First-principles data

formula	space group	case	functional	remark	result	experiment
Cu2Ni2Co	#160	+0.5% biaxial strain in the (0001) plane	SevenNet-l3i5 (machine-learned potential)	-	energy relative to the unstrained cell 0.627 meV/atom; mean in-plane stress, positive in tension 1.756 GPa	-
InAgCs2Cl6 double perovskite	#225	-	HSE06	-	calculated band gap 2.44 eV	-
ZnMg2O3	#12	+1.5% biaxial strain in the (001) plane	PBE	-	longest distance from O to its first shell of neighbours 2.183 Å; strain normal to the (001) plane -0.795 %	-
VMn2	P-3m1	-	PBEsol	-	density 7.894 g/cm³; mean distance to the nearest neighbour 2.411 Å; lattice constant a 2.507 Å; lattice constant c 6.216 Å; mean distance from the Mn site to its 12 nearest neighbours 2.497 Å	-
NaBe2BO3F2	R32	-	PBE	doubtful	hole mass (harmonic mean over directions) 2.440 m_e	-
AgNiCo2	#156	+0.5% uniaxial strain along [0001]	EAM (force field)	-	volume 12.8 Å³ per atom	-
Co3Y2Si5	#15	-	PBE	-	volume 14.8 Å³ per atom	-
InGe2SbS5	-	2D slab	HSE06	doubtful	ionization energy 5.69 eV	-
FeSi	#198	on the lattice of OsSi	PBEsol	-	elastic constant C44 77.85 GPa; largest spin moment on one atom 1.181 μB; Poisson's ratio (Hill average) 0.074; longitudinal speed of sound in a polycrystal 4.957 km/s; transverse speed of sound in a polycrystal 3.362 km/s; elastic Debye temperature 459.7 K	unstrained FeSi (B20, P213): Debye temperature 680 K (from elastic constants); unstrained FeSi (P213): C44 125.2 GPa (single crystal, 300 K)
AlScCu2O4	#164	-	vdW-DF-C09	doubtful: it includes the strain energy of another functional's geometry	formation energy -2.34 eV per atom	-
Mn2P2O7	#14	-	PBEsol	not the ground state; doubtful: it includes the strain energy of another functional's geometry	formation energy -2.03 eV per atom	-
ordered W0.5Mo0.5Te2	-	2D slab, +2% biaxial strain in its plane	PBE	without LO-TO splitting	highest zone-center phonon 268 cm⁻¹	-
NbTa2N3	#44	+3.6% uniaxial strain along [001], other dimensions held	PBEsol	-	density of states within about 0.4 eV of the Fermi level 0.088 states/eV per atom; energy relative to the unstrained cell 25.91 meV/atom; uniaxial stress, positive in tension 21.26 GPa	-
Al2NP	#164	-	rVV10	-	lowest optical phonon at the zone centre (negative if imaginary) 126.4 cm⁻¹	-
ordered Ga0.4Al0.6Sb0.4As0.6	#8	-	MACE-MPA-0+D3(BJ) (machine-learned potential)	-	volume 24.9 Å³ per atom	-
Mn3VO8	#166	+2.25% uniaxial strain along [11-20], other dimensions held	PBE+D3(BJ)	doubtful: the average over energy may be far from the value at the Fermi level itself, and can even change the other way	spin polarisation near the Fermi level 44.69 %	-
Si2CGe	#122	-1.5% biaxial strain in the (100) plane	PET-OMat-S (machine-learned potential)	-	lowest optical phonon at the zone centre (negative if imaginary) 145.6 cm⁻¹	-
LuGaO3	I4/mcm	-	rSCAN	-	calculated band gap 4.31 eV	-
BiSnF	#156	-	PBE+D3(BJ)	doubtful	mean Fermi velocity 6.724 10⁵ m/s	-
L12 Pd3Mn	Pm-3m	-	PBE	-	density 10.30 g/cm³; mean distance to the nearest neighbour 2.773 Å; lattice constant a 3.921 Å; mean distance from the Mn site to its 12 nearest neighbours 2.773 Å	-
CuNa2LiSe2	#187	+0.5% biaxial strain in the (0001) plane	SevenNet-l3i5 (machine-learned potential)	-	volume 20.4 Å³ per atom	-
AlLuO3	#161	+1.6% biaxial strain in the (0001) plane, other dimensions held	HSE06@PBE	-	calculated smallest direct gap 6.665 eV	-
Co3Pd2	#166	+0.8% biaxial strain in the (001) plane	PET-OMat-S (machine-learned potential)	-	volume 13.0 Å³ per atom	-
GeSi3	P3m1	+2.4% biaxial strain in the (0001) plane	Tersoff (force field)	-	volume 21.4 Å³ per atom	-
MnCl2	C2/m	+1.5% shear strain between [100] and [010]	rev-vdW-DF2	-	largest spin moment on one atom 4.401 μB; energy relative to the unstrained cell 0.298 meV/atom; shear stress 0.288 GPa	-
NbHfSr2O6	#123	+0.75% uniaxial strain along [110]	PET-OMAD-S (machine-learned potential)	-	energy relative to the unstrained cell 0.711 meV/atom; uniaxial stress, positive in tension 2.291 GPa	-
Nb2S5	#139	at 7.5 GPa	PBEsol	-	density of states within about 0.2 eV of the Fermi level 0.377 states/eV per atom	-
ordered Mg0.5Zn0.5S0.5Se0.5	#156	-	HSE06@PBE	-	calculated band gap 2.60 eV	-
GaIn2As3	#119	-	PET-OMat-S+D3(BJ) (machine-learned potential)	-	elastic constant C44 36.95 GPa; Poisson's ratio (Hill average) 0.292; Vickers hardness (empirical estimate) 4.147 GPa; longitudinal speed of sound in a polycrystal 4.143 km/s; transverse speed of sound in a polycrystal 2.246 km/s; elastic Debye temperature 249.8 K	-
VTi2HfO8	#3	+1.6% biaxial strain in the (010) plane, other dimensions held	HSE06	-	magnetic moment 0.08 μB per atom	-
ordered K0.5Li0.5Te	#194	at 1.5 GPa	PBE	-	lowest optical phonon at the zone centre (negative if imaginary) -39.94 cm⁻¹	-
GaCuSi	#216	on the lattice of AgGaSi	PBE	without LO-TO splitting	highest zone-center phonon 190 cm⁻¹	-